DFT results

PET-OMat-S (machine-learned potential) predicts that monoclinic Ni2CoFe2Mn in P2/m, #10 has a volume of 11.7 Å³/atom.
PBE+D3(BJ) predicts that Na3Ba3BiP2 in P-6 has a volume of 30.5 Å³/atom.
MACE-MPA-0 (machine-learned potential) gives hexagonal YTe in P63/mmc, #194 a volume of 29.8 Å³/atom. When YTe (Fm-3m) is measured, the volume is 28.30 Å³/atom (diffraction).
r2SCAN gives rhombohedral Pt2La3 in R-3, #148 a volume of 27.9 Å³/atom.